Computed values

Crystal  Symmetry  System  Functional  Remark  Result  experiment
ZnSe  -  (110) film, about 8 Å thick, with Te for the outermost Se  LDA  -  conduction band minimum below the vacuum level 3.59 eV  -
AlGa2BN4  Pm, #6  neutral missing B atom, 32-site supercell  PBEsol  -  maximum spin magnetic moment on a single atom 0.441 Bohr magnetons  -
(001)-oriented V2NbSi6 surface  C222, #21  d_slab = 12.8 Å  PBEsol  -  mean nearest-neighbour (NN) spacing 2.482 Å; geometric slab thickness excluding atomic radii 10.87 Å; closest atom–atom distance 2.424 Å  -
hexagonal LiO  -  -  PBE+D3(BJ)  -  computed energy band gap 2.19 eV  optical gap 3.0 eV (powder, 295 K, UV/Vis diffuse reflectance)
(11-20)-oriented SnMgCS surface  R3m, #160  d_slab = 5.7 Å  r2SCAN  -  VBM depth below vacuum 3.56 eV  -
Ga2InP2As  Cm, #8  -  vdW-DF  -  directionally averaged hole effective mass (harmonic mean) 0.154 m0  -
GaInSe2  P-3m1, #164  -  PBEsol+D3(BJ)  doubtful: it includes the strain energy of another functional's geometry  E_f -0.45 eV per atom  -
PbCdSSe  R3m  -  HSE06@PBE  -  computed maximum bandgap in the neighbourhood of the Fermi energy 1.208 eV; computed E_gap (HOMO-LUMO) 1.208 eV  -
β-Si3N4  P63/m  (0001) surface, 5.8 Å film  PET-OMAD-S (machine-learned potential)  -  surface formation energy 2.75 J m-2  Si3N4 (phase not stated): mean surface energy 1.8 J/m² (clean powder)
Bi2O2Se  I4/mmm  (101) surface, 3.7 Å film  LDA  -  VBM depth below vacuum 5.30 eV  Bi2O2Se (I4/mmm): ionisation energy 5.1 eV (n-type, valence band level)
Fe6Co5Ni  Pmmm  neutral Co vacancy (site 1 of 3), 24-atom cell, from the pure elements  PET-OMat-S (machine-learned potential)  -  formation energy E_f 1.51 eV  -
(11-20)-oriented CdHgSTe surface  R3m, #160  d_slab = 8.9 Å  PBEsol  -  VBM depth below vacuum 5.41 eV  -
Co2PBr  P-6m2  -  PW91  doubtful: it includes the strain energy of another functional's geometry  E_f -0.17 eV per atom  -
CrMoS4  P-6m2, #187  neutral missing S atom (next to 3 Cr), relative to the pure elements, supercell of 24 atoms  MACE-MPA-0 (machine-learned potential)  doubtful: it includes the strain energy of another functional's geometry  formation energy E_f 0.92 eV  -
PdSeO3  P2_1/m, #11  sheet, 1 layer thick  HSE06@PBE  -  conduction band minimum below the vacuum level 3.75 eV  -
Mo3WAl2  P2/m, #10  -  PBEsol  -  average distance d_avg from W to the 8 nearest atoms 2.715 Å; average distance d_avg from Al to the 8 nearest atoms 2.710 Å  -
CdPbF4  R-3m, #166  -  PBE  doubtful  average high-frequency dielectric constant 3.142; long-wavelength index of refraction (isotropic average) 1.773  -
1T-SnSSe  -  sheet, 4 monolayers  PBE+rVV10L  doubtful  conduction band minimum below the vacuum level 5.92 eV  -
GeSc2SeTe3  Imm2  (010) surface, 5.9 Å film  PBE  -  computed direct gap Eg,dir 1.003 eV  -
Ga2InSc3N6  C2, #5  -  PBE  -  directionally averaged hole effective mass (harmonic mean) 0.469 m0; energy of mixing ΔE_mix (reference states: ScInN2 and ScGaN2, both in space group C2) 13.29 meV per atom  -
NiTi3O6  R3, #146  N substituting for O (site 1 of 2), 8.33% N substitution  optB88-vdW  -  computed E_gap (HOMO-LUMO) 0.000 eV  -
HfTi3N2  Amm2  (010) surface, 6.9 Å film  r2SCAN  -  computed energy band gap 0.00 eV  -
PtO2  P63mc  sheet, 1 layer  LDA  -  computed direct gap Eg,dir 2.042 eV  -
(10-10)-oriented PtTe2 surface  P-3m1, #164  d_slab = 14.0 Å  PBE  -  surface formation energy 0.52 J m-2  -